We ran SCAN+rVV10 on B2 Ba1 Na2 O6 Sr1 (space group C2/m) (C2/m order with 60% unlike pairs) (remark: doubtful: it includes the strain energy of another functional's geometry) and found that its energy of formation is -2.85 eV per atom.
When Ta4Ir5P5 (space group I-4) is calculated with optB88-vdW, the computed band gap is 0.92 eV.
We ran HSE06 on the cesium hafnium iodide CsHfI<sub>3</sub> (space group P6<sub>3</sub>/mmc) (remark: doubtful: it includes the strain energy of another functional's geometry) and found that its energy of formation is -1.10 eV per atom.
When bismuth oxysulfide (space group Pnnm) (+0.5% biaxial strain in the (100) plane) is calculated with rSCAN, the computed smallest direct gap is 1.632 eV.
We ran TASK on As2 Br2 Mo1 W1 (space group P3m1) (+2% biaxial strain in the (0001) plane, other dimensions held) and found that its mean electron mass is 0.72 electron masses.
We ran GFN1-xTB (tight binding) on B1 Ga2 In1 P4 (space group R3m) and found that its shear modulus (Hill average) is 33.76 GPa, its Young's modulus (Hill average) is 89.31 GPa, its elastic constant C11 is 119.8 GPa, its elastic constant C12 is 65.22 GPa, its elastic constant C13 is 53.75 GPa and its elastic constant C33 is 177.1 GPa.
We ran r2SCAN+D3(BJ) on silver tetrachloroaurate (space group C2/m) (+1.5% uniaxial strain along [001]) and found that its volume is 25.7 Å³ per atom. As measured, unstrained AgAuCl4 (C2/c) has a volume of 24.88 Å³/atom (diffraction).
We ran LDA on the lanthanum indium gallium nitride La<sub>4</sub>InGaN<sub>2</sub> (space group P-6m2) and found that its energy of formation is -0.94 eV per atom.
We ran PBEsol on the cesium cobalt sulfide CsCoS<sub>2</sub> (space group Immm) (-2.25% biaxial strain in the (100) plane, other dimensions held) and found that its net moment is 0.14 μB per atom.
When Cu1 P1 Pt1 S2 (space group Cmc2<sub>1</sub>) is calculated with MACE-MPA-0 (machine-learned potential), the bulk modulus is 119 GPa.
We ran PBEsol on Au7Ag2 (space group P-31m) and found that its volume is 16.9 Å³ per atom.
We ran r2SCAN+rVV10+SOC on CaIr<sub>2</sub>In<sub>7</sub> intermetallic (space group I4/mmm) and found that its volume is 22.4 Å³ per atom.